DFT results

Q: What does HSE06 hybrid DFT give for a (11-20)-oriented Ag2 Cu5 surface in R-3m (4.0 Å thick film)?
A: The computed energy band gap is 0.00 eV.

Task: estimate the HSE06 hybrid DFT result for a (11-20)-oriented beta-ditantalum nitride surface (5.3 Å thick film).
Answer: computed energy band gap 0.00 eV
In the lab, bulk Ta2N (hexagonal, P63/mmc) shows a band gap of 0 eV (metallic, no gap).

Q: What does HSE06 hybrid DFT give for the (001) surface of NbGaF6 in Fm-3m (9.0 Å film)?
A: The computed energy band gap is 4.34 eV.

Task: estimate the evGW0@r2SCAN result for YCuW2O8 in P-1.
Answer: computed energy band gap 2.50 eV

Task: estimate the HISS result for a (10-11) slab of Bi1 F6 Fr2 (film thickness ~8 Å, plane indexed on the ordered lattice, Br replacing the outermost F atoms).
Answer: computed energy band gap 0.00 eV

Q: What does HSE06 hybrid DFT give for the (11-20) surface of Ca3STe2 in P-3m1 (6.4 Å film)?
A: The computed energy band gap is 1.87 eV.

Task: estimate the HSE06 hybrid DFT result for lead metastannate in R-3 (remark: doubtful: it relaxed to a cell whose proportions differ from the given one's by over 8%).
Answer: computed energy band gap 4.42 eV
Experiment gives PbSnO3 (Fd-3m) a band gap of 2.8 eV (powder, UV-vis diffuse reflectance).

Task: estimate the DFT-LDA result for the (100) surface of Ca4PbTe5 in I4/mmm (6.7 Å film).
Answer: computed energy band gap 0.00 eV

Task: estimate the DFT-LDA result for ditantalum silicide in Pnma.
Answer: computed energy band gap 0.00 eV
Experimentally, Ta2Si (I4/mcm) has a band gap of 0 eV (metallic, no gap).

Task: estimate the r2SCAN+SOC result for Ta5 W1 in P4/mmm.
Answer: computed energy band gap 0.00 eV

Q: What does DFT-LDA give for a (0001) film of Co (about 10 Å thick, with Rh for the outermost Co)?
A: The computed energy band gap is 0.00 eV.

Task: estimate the OFR2 result for Al1 Ce1 Ni1 Si3 in Cmcm.
Answer: computed energy band gap 0.00 eV

Q: What does HSE06 hybrid DFT give for Ti3Nb2Cr2 in C2/m?
A: The computed energy band gap is 0.00 eV.

Task: estimate the HSE06 hybrid DFT result for O3 Sn1 Ti1 in P2_1/m.
Answer: computed energy band gap 3.46 eV
In experiments on O3 Sn1 Ti1 (R-3), the band gap is 1.82 eV (powder, diffuse reflectance).

Q: What does BEEF-vdW give for a (111)-oriented Mg6 N1 Si2 surface in Fm-3m (9.8 Å thick film)?
A: The computed energy band gap is 0.27 eV.

Task: estimate the HSEsol result for a (100)-oriented La1 Sb2 Ti1 surface in P4/nmm (12.7 Å thick film).
Answer: computed energy band gap 0.00 eV

Task: estimate the HSE06 hybrid DFT result for O7 Sb4 in P-1.
Answer: computed energy band gap 3.64 eV

Q: What does optB88-vdW give for a (010)-oriented Al2 As1 Sb1 surface in Pmc2_1 (14.4 Å thick film)?
A: The computed energy band gap is 0.76 eV.

Task: estimate the HSEsol result for a (100)-oriented Ga1 In1 Na2 Se4 surface in I-4 (10.1 Å thick film).
Answer: computed energy band gap 2.39 eV

Q: What does HSE06 hybrid DFT give for a (100)-oriented Pt2 Sc1 Zn1 surface in I-4m2 (3.8 Å thick film)?
A: The computed energy band gap is 0.00 eV.

Task: estimate the HSE06 hybrid DFT result for a (010)-oriented Si4 Ti2 V3 surface in P2_1/c (9.6 Å thick film).
Answer: computed energy band gap 0.00 eV

Q: What does PBEsol+DMFT give for Pt2PdNi6 in P42/mnm?
A: The computed energy band gap is 0.00 eV.

Task: estimate the HSE06 hybrid DFT result for a (001)-oriented Co1 La3 surface in Pnma (6.5 Å thick film).
Answer: computed energy band gap 0.00 eV
Experiment gives bulk Co1 La3 (D0_11, Pnma) a band gap of 0 eV (a metal, no gap).

Task: estimate the HSE06 hybrid DFT result for a (110)-oriented Ti2 Zn1 Zr3 surface in P4/mmm (6.4 Å thick film).
Answer: computed energy band gap 0.00 eV

Task: estimate the r2SCAN meta-GGA result for the (110) surface of ScZrRh2 in Fm-3m (9.1 Å film).
Answer: computed energy band gap 0.00 eV

Task: estimate the r2SCAN meta-GGA result for a (010)-oriented double perovskite Ca2AlNbO6 surface (10.8 Å thick film).
Answer: computed energy band gap 3.19 eV

Task: estimate the HSE06 hybrid DFT result for Al4 Co3 Cu1 in P2/m.
Answer: computed energy band gap 0.00 eV

Q: What does r2SCAN meta-GGA give for a (111)-oriented C1 In2 Y6 surface in Fm-3m (5.6 Å thick film)?
A: The computed energy band gap is 0.00 eV.

Task: estimate the HISS result for a (100) slab of Cu1 O6 Rh1 Sr2 (roughly 10 Å in thickness, outermost O sites occupied by C).
Answer: computed energy band gap 0.00 eV

Task: estimate the r2SCAN+D3(BJ) result for a 2D sheet of Hf2 Se10 V1 Zr2 in C2/m (1L).
Answer: computed energy band gap 0.00 eV

Q: What does DFT-LDA give for wurtzite aluminum arsenide?
A: The computed energy band gap is 1.68 eV.
In the lab, AlAs (F-43m) shows a band gap of 2.2 eV (0 K).

Task: estimate the HSE06 hybrid DFT result for a (010)-oriented Au1 Cu1 Ni3 Sn2 surface in Cm (9.8 Å thick film).
Answer: computed energy band gap 0.00 eV